Simulation summary

According to optB86b-vdW, cubic zinc telluride ((001) plane strained biaxially by -3.6%) has a mean atomic volume of 27.8 Å^3/atom. As measured, unstrained ZnTe (F-43m) has a volume of 28.22 Å³/atom (diffraction).

At the DFT-PBEsol level, LaNiBN (P4/nmm) shows a mean atomic volume of 12.6 Å^3/atom. Measurements on LaNiBN (P4/nmm) find a volume of 13.29 Å³/atom (diffraction).